With GGA-PBEsol, we obtain for ZrN (P63/mmc) an average volume per atom of 12 Å³/atom. As measured, ZrN (Fm-3m) has a volume of 11.99 Å³/atom (diffraction).
With GGA-PBEsol, we obtain for beta-disilver telluride an average volume per atom of 22 Å³/atom. As measured, it has a volume of 22.61 Å³/atom (diffraction).
Calculations on Ge2CSi5 (Pm) with PET-MAD-S 1.6 (machine-learned potential) yield an average volume per atom of 18 Å³/atom.
Calculations on normal spinel Zn2SnO4 (Fd-3m) with r2SCAN+D3(BJ)-ATM yield an average volume per atom of 11 Å³/atom.
Calculations on HfTa₃C₄ (hafnium tantalum carbide) (P4̄3m, No. 215) with GGA-PBEsol yield an average volume per atom of 14 Å³/atom.
With PET-OMat-S (machine-learned potential), we obtain for NiSb2 (Pnnm) an average volume per atom of 21 Å³/atom. Experiment gives it a volume of 20.95 Å³/atom (diffraction).
With MACE-MPA-0 (machine-learned potential), we obtain for ordered In₀.₅Ga₀.₅AlO₃ (Cm, No. 8) an average volume per atom of 11 Å³/atom.
Calculations on vacancy-ordered double perovskite cesium hexachlorotellurate(IV) with PBE+D3(BJ) yield an average volume per atom of 32 Å³/atom. Experiment gives Cs2TeCl6 (Fm-3m) a volume of 31.65 Å³/atom (diffraction).
Calculations on cadmium(II) telluride with PET-MAD-S 1.6 (machine-learned potential) yield an average volume per atom of 35 Å³/atom. When it is measured, the volume is 34.01 Å³/atom (diffraction).
Calculations on Sn2SiHfO8 (Pmmm) with MACE-MPA-0 (machine-learned potential) yield an average volume per atom of 12 Å³/atom.
Calculations on thallium vanadium sulfide (I4̄3m, No. 217) with GGA-PBEsol yield an average volume per atom of 26 Å³/atom. As measured, it has a volume of 26.41 Å³/atom (diffraction).
Calculations on CaSiTe₃ (R3m, No. 160) with rev-vdW-DF2 yield an average volume per atom of 29 Å³/atom.
Calculations on ordered Sn₀.₂₅Si₀.₂₅Ge₀.₅ (I4̄2d, No. 122) with PET-OMAD-S (machine-learned potential) yield an average volume per atom of 25 Å³/atom.
Calculations on FeB-type titanium monosilicide (Pnma, No. 62) with PET-OMat-S (machine-learned potential) yield an average volume per atom of 15 Å³/atom.
With GGA-PBE, we obtain for B2 CoFe an average volume per atom of 11 Å³/atom. As measured, it has a volume of 11.66 Å³/atom (diffraction).
With GGA-PBEsol, we obtain for CaZnCu₄ intermetallic (P6̄m2, No. 187) an average volume per atom of 15 Å³/atom.
Calculations on CuInSSe (Cc, No. 9) with GGA-PBEsol yield an average volume per atom of 22 Å³/atom.
With PET-OMat-S+D3(BJ) (machine-learned potential), we obtain for ordered Ga₀.₂Al₀.₈As₀.₂Sb₀.₈ (P1, No. 1) an average volume per atom of 28 Å³/atom.
Calculations on MgBe₃O₄ (magnesium beryllium oxide) (Cm, No. 8) with SevenNet-l3i5 (machine-learned potential) yield an average volume per atom of 8 Å³/atom.
With GGA-PBEsol, we obtain for GaS (Pnnm) an average volume per atom of 20 Å³/atom. Measurements on GaS (P63/mmc) find a volume of 21.57 Å³/atom (diffraction).
Calculations on niobium(IV) bromide (C2/m, No. 12) with vdW-DF-cx yield an average volume per atom of 27 Å³/atom. Measurements on it find a volume of 28.93 Å³/atom (298 K, diffraction).
Calculations on Na₂CdSi (sodium cadmium silicide) (F4̄3m, No. 216) with MACE-MPA-0 (machine-learned potential) yield an average volume per atom of 21 Å³/atom.
Calculations on Cd5S2Se2Te (I-4m2) with Stillinger-Weber (force field) yield an average volume per atom of 28 Å³/atom.
With MACE-MPA-0 (machine-learned potential), we obtain for Al₃BP₄ (Cm, No. 8) an average volume per atom of 19 Å³/atom.
Calculations on In2Te5 (I4/m) with GGA-PBEsol yield an average volume per atom of 33 Å³/atom. In the lab, In2Te5 (C2/c) shows a volume of 35.19 Å³/atom (diffraction).
Calculations on body-centered cubic gold with PET-MAD-S 1.6 (machine-learned potential) yield an average volume per atom of 18 Å³/atom. Experiment gives Au (Fm-3m) a volume of 16.96 Å³/atom (diffraction).
Calculations on rutile titanium(IV) oxide with WC yield an average volume per atom of 10 Å³/atom. In the lab, it shows a volume of 10.39 Å³/atom (300 K, diffraction).
With vdW-DF, we obtain for lithium orthogermanate (Cmcm, No. 63) an average volume per atom of 10 Å³/atom. Measurements on it find a volume of 9.60 Å³/atom (diffraction).
Calculations on MoPb₂ intermetallic (P6₂22, No. 180) with SevenNet-l3i5 (machine-learned potential) (remark: doubtful: it relaxed to a cell whose proportions differ from the given one's by over 8%) yield an average volume per atom of 24 Å³/atom.
With PET-MAD-S 1.6 (machine-learned potential), we obtain for Ba₄BiSb (barium bismuth antimonide) (I4mm, No. 107) an average volume per atom of 44 Å³/atom.
With GGA-PBEsol, we obtain for SnPb₃F₈ (tin lead fluoride) (Pm3̄m, No. 221) an average volume per atom of 17 Å³/atom.
Calculations on AsMoP (Cmc2₁, No. 36) with MACE-MPA-0 (machine-learned potential) yield an average volume per atom of 16 Å³/atom.